First-principles data

Measurements on S2Si (I-42d) find a volume of 21.34 Å³/atom (diffraction). With r²SCAN+D4, we obtain for orthorhombic S₂Si in C222₁ a cell volume per atom of 23.5 Å³ per atom.
With HSE06, we obtain for orthorhombic ordered Sn₀.₂₅Ge₀.₃₇₅Si₀.₃₇₅ in Cmm2 a cell volume per atom of 24.5 Å³ per atom.